First-principles data

HfTaTi2N4 [Pmm2] / OFR2 / average volume per atom 10.2 Å³/atom
barium magnesium telluride (BaMg₃Te₄) [Pm3̄m, no. 221] / LDA (VWN) (remark: doubtful: it includes the strain energy of another functional's geometry) / energy of mixing ΔE_mix (reference states: BaTe and MgTe, both in space group Fm3̄m) 223.4 meV atom⁻¹
Na-Mg-Bi compound NaMgBi [F4̄3m, no. 216] / DFT (r2SCAN) / density 4.828 g/cc / average nearest-neighbor distance 3.059 Å / lattice parameter along the a axis 7.064 Å / average distance from the Bi site to its 8 nearest neighbors 3.059 Å
gold indium oxide (Au₂InO₄) [I4₁/a, no. 88], in the Cu₂InO₄ lattice / DFT-PBEsol / theoretical VBM–CBM gap 0.00 eV
yttrium gallium nitride (YGa₃N₄) [I4̄2m, no. 121], in the InGa₃N₄ lattice / r²SCAN+D3(BJ) (remark: without LO-TO splitting) / highest optical phonon frequency at Γ 692 1/cm
Ga2Al5P4Sb3 [R3m], +4.5% biaxial strain in the (11-20) plane, other dimensions held / DFT-PBEsol / wavenumber of the lowest-lying optical phonon at the Brillouin zone centre (negative if imaginary) 34.46 1/cm
strontium peroxide [Cmcm, no. 63], -3% strain along the [100] axis, no transverse cell relaxation / DFT-PBEsol / εs 6.7
cadmium diarsenide [I4₁22, no. 98], -3% biaxial (001) strain at constant perpendicular cell length / DFT (LDA) / strain energy 14.31 meV atom⁻¹ / half-trace of the in-plane stress tensor (compression negative) -3.400 GPa
Mg₂Zn₄SSe₂Te₃ [Pm, no. 6] / DFT (r2SCAN) / highest phonon frequency at q = 0 for the cell used in the calculation 336.1 1/cm / energy of mixing ΔE_mix (reference states: Zn₆SSe₂Te₃ and Mg₆SSe₂Te₃, both in space group Pm) 17.18 meV atom⁻¹
NaCuHgSiSSe3 [P1] / DFT (r2SCAN) / theoretical minimum direct energy gap 0.603 eV
Cd₃Zn₂Se₂S₂Te [Imm2, no. 44] / optPBE-vdW / formation enthalpy -0.65 eV atom⁻¹
Mg-Pd-Ag compound Mg₂PdAg [Fm3̄m, no. 225] / DFT (r2SCAN) (remark: without LO-TO splitting) / highest optical phonon frequency at Γ 269 1/cm
wolframite-type zinc molybdate / DFT (LDA) / average volume per atom 10.5 Å³/atom [lab value: ZnMoO4 (P-1): volume 14.27 Å³/atom (diffraction)]
beryllium zinc selenide (BeZn₄Se₅) [R3m, no. 160] / DFT-PBEsol / wavenumber of the lowest-lying optical phonon at the Brillouin zone centre (negative if imaginary) 39.11 1/cm / average ε∞ 7.098 / average lattice thermal conductivity at 300 K 14.46 W/mK / lattice thermal conductivity perpendicular to the c axis at 300 K 15.67 W/mK / direction-averaged lattice contribution to the thermal conductivity at 300 K with every element isotopically pure 15.14 W/mK / mean long-wavelength refractive index 2.664
Mg-Ti compound Mg₃Ti₂ [R3̄m, no. 166] / DFT (LDA) / N(E) within ~0.2 eV of EF 0.775 states/eV per atom
SrAuSi [P-6m2] / HSEsol / wavenumber of the lowest-lying optical phonon at the Brillouin zone centre (negative if imaginary) 102.6 1/cm
β-PtO2 [Pnnm] / DFT (r2SCAN) / G_VRH 96.57 GPa / Young's modulus (Voigt–Reuss–Hill average) 254.8 GPa / Poisson's ratio (Voigt–Reuss–Hill average) 0.319 / polycrystalline longitudinal sound velocity 5.588 km s⁻¹ / shear sound speed (polycrystalline) 2.880 km s⁻¹ / θD^el 434.4 K
AlInGa₄P₄Sb₂ [P1, no. 1] / DFT-PBEsol (remark: doubtful: it relaxed to a cell whose proportions differ from the given one's by over 8%) / εs 14.7
β-silicon nitride, +2% strain along the [0001] axis, no transverse cell relaxation / GFN1-xTB (tight binding) / strain energy 5.166 meV atom⁻¹ / longitudinal stress in uniaxial tension (+) or compression (−) 7.178 GPa
Ge₃H₁₂GaN [R3m, no. 160] / vdW-DF2 / elastic tensor component C11 10.97 GPa / elastic tensor component C12 7.33 GPa / elastic tensor component C13 4.91 GPa / elastic tensor component C33 15.53 GPa / elastic tensor component C44 3.86 GPa
D019 Fe3Sn [P63/mmc], +1.8% shear strain between [11-20] and [0001] / hybrid DFT (HSE06) / theoretical VBM–CBM gap 0.00 eV
TiP₂O₆F₂ [P3̄, no. 147] / HISS / theoretical minimum direct energy gap 5.519 eV
TiSiSb [P4/nmm] / PET-MAD-S 1.6 (machine-learned potential) / K0 103 GPa
AuAsS₂ [P1̄, no. 2] / DFT-PBEsol / average ε∞ 10.88 / mean long-wavelength refractive index 3.298